r²SCAN run on YbPdSn2 (space group Cmcm) finished: net magnetic moment = 0.00 μB/atom
r2SCAN+rVV10 run on SiSe₂ (space group P2₁/c, No. 14) finished: net magnetic moment = 0.00 μB/atom
r²SCAN run on HfSiSe (space group P4/nmm, No. 129) finished: net magnetic moment = 0.00 μB/atom
HSE06 run on Sr₃Co₂O₆ (space group R-3c, No. 167) (remark: the magnetic order is undecided) finished: net magnetic moment = 0.00 μB/atom; vs measured: saturation moment per atom = 0.4091 μB (powder, in a saturating field, SQUID magnetometry)
r²SCAN run on Ti₂Sn₃O₁₀ (space group Cmm2, No. 35) finished: net magnetic moment = 0.00 μB/atom
r2SCAN+rVV10 run on TaRuSb (space group F-43m, No. 216) finished: net magnetic moment = 0.00 μB/atom
r²SCAN run on CaGd4O7 (space group P-1) (remark: the magnetic order is undecided) finished: net magnetic moment = 0.29 μB/atom
r²SCAN run on CaBeSi₂As₄ (space group I-4, No. 82) finished: net magnetic moment = 0.00 μB/atom